Simulation summary

monoclinic Hf2Nb2C3 (0 0 1) (space group C2/m) (film thickness 10.7 Å) was studied in r²SCAN, where its computed band gap equals 0.00 eV.

Within HSE, the (110) surface of CdZnO2 (space group Cmc21) (9.1 Å film) (remark: doubtful: the cells may differ in a second way, such as a distortion that only some of them made, so their differences needn't come from the stated change) is found to have a computed band gap of 1.81 eV.

Within HSE, orthorhombic LaZnAl (1 0 0) (space group Pnma) (film thickness 11.5 Å) is found to have a computed band gap of 0.00 eV.

Within HSE06+D3, a sheet of PtSe2 (space group R-3m) (3 layers) is found to have a computed band gap of 1.21 eV. As measured, PtSe2 (layered 1T, P-3m1) has a band gap of 0.6 eV (few layers, 2 layers, scanning tunneling spectroscopy).

Within TM, monoclinic Mg8In3 (1 0 0) (space group C2/m) (film thickness 4.8 Å) is found to have a computed band gap of 0.00 eV.

Within HSE, orthorhombic ZrAg4 (0 0 1) (space group Immm) (film thickness 21.8 Å) is found to have a computed band gap of 0.00 eV.

orthorhombic V5PtC2 (space group Immm) was studied in HSE, where its computed band gap equals 0.00 eV.

A (101) film of MoCr8 (about 8 Å thick ({310} on the underlying cubic axes), with V for the outermost Cr) was studied in HSE, where its computed band gap equals 0.00 eV.